First-principles data

We ran HSE06 on AlGaNP (#1) (+2.25% uniaxial strain parallel to [100]) and found that its atomic volume is 15.4 Å³/atom. When Se (#4) is calculated with rVV10, the atomic volume is 28.6 Å³/atom. Experimentally, Se (P21/c) has a volume of 29.25 Å³/atom (150 K, diffraction).